First-principles data

PBE+U run on elpasolite NiNaRb2F6 finished: a-axis lattice constant = 8.527 Å [experimental value: a = 8.37 Å (powder)]
DFT-r2SCAN run on monoclinic Nb2TaK3O9 (space group Cm, No. 8), +2% (100) biaxial strain finished: calculated band-gap energy = 2.33 eV
DFT-PBEsol run on hexagonal TaN (tantalum mononitride) (space group P-62m, No. 189) finished: a-axis lattice constant = 5.184 Å, c-axis length = 2.898 Å, volumetric mass density = 14.40 g/cc, nearest-neighbor distance averaged over all atoms = 2.078 Å [experimental value: a = 5.191, c = 2.906 Å (ε, hexagonal), density = 14.1 g/cm³ (hexagonal, directly measured, not X-ray density)]
MS2 run on rhombohedral PbSiCSn (space group R3m, No. 160) finished: calculated band-gap energy = 0.00 eV
DFT-PBEsol run on tetragonal LaScO3 (lanthanum scandate) (space group I4/mcm, No. 140), at 7.5 gigapascals finished: calculated band-gap energy = 3.20 eV [experimental value: LaScO3 (Pnma) at ambient pressure: band gap = 6.0 eV (onset of optical conductivity)]
DFT-PBEsol run on B2 TiZn (space group Pm-3m, No. 221) finished: V/N = 14.9 A^3/atom
rev-vdW-DF2 run on cubic Sc4ZnMgO8 (space group F-43m, No. 216), +2.4% strain along [001], no Poisson relaxation finished: calculated smallest direct gap = 3.450 eV
SevenNet-0 (machine-learned potential) run on rhombohedral MoCrC2 (space group R-3m, No. 166) finished: ΔH_f = 0.07 eV per atom
DFT-PBE run on rhombohedral ScAlO3 (scandium aluminate) (space group R32, No. 155) finished: a-axis lattice constant = 5.111 Å, c-axis length = 13.71 Å, volumetric mass density = 3.852 g/cc, nearest-neighbor distance averaged over all atoms = 1.972 Å, minimum first-shell distance around O = 1.925 Å, largest O–ligand distance in the first coordination shell = 2.029 Å [experimental value: ScAlO3 (perovskite, Pnma): density = 4.28 g/cm³]
DFT-PBEsol run on trigonal MoHfCN (space group P3m1, No. 156), -1.2% (0001) biaxial strain finished: V/N = 11.0 A^3/atom
vdW-DF-C09 run on hexagonal Ga2CaP2 (space group P6_3/mmc, No. 194) finished: V/N = 20.9 A^3/atom
SCAN run on rhombohedral Zr3La4O12 (space group R-3, No. 148), -1% (0001) biaxial strain (remark: doubtful) finished: directionally averaged hole effective mass (harmonic mean) = 1.248 m₀
HSEsol run on Ba4Ta2O9 (space group P63/m), +2.4% biaxial strain in the (0001) plane finished: calculated band-gap energy = 5.58 eV
DFT-r2SCAN run on cubic Zn2RhLi (space group Fm-3m, No. 225) finished: elastic constant C44 = 81.85 GPa, VRH Poisson's ratio = 0.347
DFT-PBEsol run on tetragonal CoRuSi4 (space group P4/mmm, No. 123) finished: electronic DOS in a window of about ±0.2 eV centered on the Fermi energy = 0.419 states/eV per atom
DFT-PBE run on rhombohedral GeSi11C2 (space group R3m, No. 160), +1.2% (0001) biaxial strain finished: electronic DOS in a window of about ±0.4 eV centered on the Fermi energy = 0.080 states/eV per atom
MACE-MPA-0+D3(BJ) (machine-learned potential) run on AgLiCl2 (space group R-3m), -0.5% uniaxial strain along [0001] finished: V/N = 18.6 A^3/atom
DFT-PBE run on tetragonal Cs2BrI (space group P4/mmm, No. 123), -1.5% equibiaxial strain in (001), other strain components zero (remark: without LO-TO splitting) finished: maximum zone-center phonon frequency (no LO-TO splitting) = 76 cm-1
SCAN run on CuAu-I-type Ga2AsSb finished: V/N = 25.6 A^3/atom
DFT-PBE run on tetragonal BiCa4As (space group I4mm, No. 107), at 2 gigapascals finished: V/N = 29.2 A^3/atom
SevenNet-l3i5 (machine-learned potential) run on monoclinic Nb2TaTi2N5 (space group C2/m, No. 12) finished: isotropic shear modulus μ (Hill approximation) = 97.29 GPa, aggregate Young's modulus Y (VRH) = 263.4 GPa
DFT-PBEsol run on rhombohedral cesium germanium tribromide (space group R3m, No. 160), +2.25% shear, axes [0001] and [11-20] (remark: doubtful: the result may have an error that comes from the set-up or the analysis) finished: electron band mass = 0.13 m₀
DFT-PBE run on hexagonal Li2CS3 (space group P6_3/mcm, No. 193) finished: V/N = 16.2 A^3/atom
rSCAN run on trigonal Ge2V2Te5 (space group P-3m1, No. 164) (remark: doubtful: it includes the strain energy of another functional's geometry) finished: ΔH_f = -0.20 eV per atom